Calculated properties

## U3Si (space group I4/mcm, No. 140), +1.6% biaxial strain in the (100) plane
r2SCAN meta-GGA results
volume: 19.3 Å³ per atom
observed: unstrained U3Si (I4/mcm): volume = 19.77 Å³/atom (diffraction)

## TaPd6Zn (space group P4/mmm, No. 123), at 9 GPa
r2SCAN meta-GGA results
volume: 14.3 Å³ per atom

## Sn3GeSi8 (space group Cm, No. 8), -1.5% uniaxial strain along [001]
PET-OMat-S (machine-learned potential) results
volume: 25.7 Å³ per atom

## B5AlN4P2 (space group R3), -0.5% biaxial strain in the (0001) plane
DFT (PBEsol) results
volume: 8.7 Å³ per atom

## UPd2Si2 (space group I4/mmm), +3.6% biaxial strain in the (001) plane
MACE-MPA-0 (machine-learned potential) results
volume: 17.6 Å³ per atom
observed: unstrained UPd2Si2 (I4/mmm): volume = 17.67 Å³/atom (diffraction)

## MgGa (space group C2/m, No. 12), +0.8% uniaxial strain along [001]
r2SCAN meta-GGA results
remark: doubtful: the cells may differ in a second way, such as a distortion that only some of them made, so their differences needn't come from the stated change
volume: 18.9 Å³ per atom
observed: unstrained MgGa (I41/a): volume = 19.16 Å³/atom (diffraction)

## Mn2B (space group I4/mcm, No. 140)
PET-OMAD-S (machine-learned potential) results
volume: 8.5 Å³ per atom
observed: volume = 9.29 Å³/atom (diffraction)

## Cd5Zn2Te7 (space group R3m, No. 160)
DFT (PBEsol) results
volume: 32.5 Å³ per atom

## B2 IrGa
MS0 results
volume: 13.5 Å³ per atom
observed: volume = 13.55 Å³/atom (diffraction)

## Sr3CdPtO6 (space group R-3c)
PET-OMat-S (machine-learned potential) results
volume: 14.7 Å³ per atom
observed: volume = 14.14 Å³/atom (293 K, diffraction)

## NbS2 (space group P63/mmc), -3% uniaxial strain along [11-20]
GFN1-xTB (tight binding) results
remark: doubtful: it relaxed to a cell whose proportions differ from the given one's by over 8%
volume: 15.3 Å³ per atom

## hcp Ru
GFN1-xTB (tight binding) results
volume: 14.1 Å³ per atom
observed: volume = 13.57 Å³/atom (diffraction)

## SrCu2O4 (space group I41/a, No. 88)
DFT (PBEsol) results
volume: 11.9 Å³ per atom

## RuIr3 (space group Pm-3m, No. 221)
MS-B86bl results
volume: 13.8 Å³ per atom

## InScBi (space group P4/nmm)
DFT (PBEsol) results
volume: 25.9 Å³ per atom

## BaSrCl4 (space group P4/mmm, No. 123), +0.8% biaxial strain in the (110) plane
PET-OMat-S (machine-learned potential) results
volume: 31.9 Å³ per atom

## Co2Pt2Cu3 (space group C2/m, No. 12), +1.5% biaxial strain in the (001) plane
MACE-MPA-0 (machine-learned potential) results
volume: 13.2 Å³ per atom

## InGa2Al2P5 (space group C2221)
DFT (PBEsol) results
volume: 21.2 Å³ per atom

## Ti3Ru2Pt (space group P4/mmm, No. 123)
MACE-MPA-0 (machine-learned potential) results
volume: 15.0 Å³ per atom

## Y2Zr2O7 (space group Fd-3m)
r2SCAN meta-GGA results
volume: 13.1 Å³ per atom

## Co6NiPd (space group Pm, No. 6), Pm order with 56% unlike pairs
EAM (force field) results
volume: 11.6 Å³ per atom

## MnAl (space group P4/mmm, No. 123), +3% uniaxial strain along [110]
DFT (PBEsol) results
volume: 12.8 Å³ per atom

## In2Al4N3Sb3 (space group P3m1, No. 156)
r2SCAN meta-GGA results
volume: 19.0 Å³ per atom

## CsCrTe2 (space group R3m, No. 160), +0.5% biaxial strain in the (0001) plane
DFT (PBEsol) results
volume: 31.3 Å³ per atom

## U2CoS5 (space group C2/c, No. 15), +3% biaxial strain in the (001) plane
PET-OMat-S (machine-learned potential) results
volume: 19.4 Å³ per atom

## BaSrPdAg3Ga4 (space group I212121, No. 24), +3% uniaxial strain along [001]
PET-MAD-S 1.6 (machine-learned potential) results
volume: 22.3 Å³ per atom

## SiC (space group P3m1, No. 156), -1% uniaxial strain along [1-100]
HSE06 hybrid DFT results
volume: 10.2 Å³ per atom
observed: unstrained SiC (R3m): volume = 10.33 Å³/atom (diffraction)

## Sn5CdTe6 (space group C2/m, No. 12), +2% uniaxial strain along [010]
DFT (PBEsol) results
volume: 30.4 Å³ per atom

## PbSiGe6 (space group I-4), -2.25% biaxial strain in the (110) plane
PET-MAD-S 1.6 (machine-learned potential) results
volume: 23.8 Å³ per atom

## Se2S (space group P1), -3.6% biaxial strain in the (001) plane
HSE06+D3 results
volume: 31.0 Å³ per atom

## Al8P7As (space group Fmm2, No. 42)
MS0 results
volume: 20.9 Å³ per atom

## NbRu5Al4 (space group P4/mmm, No. 123)
r2SCAN meta-GGA results
volume: 13.8 Å³ per atom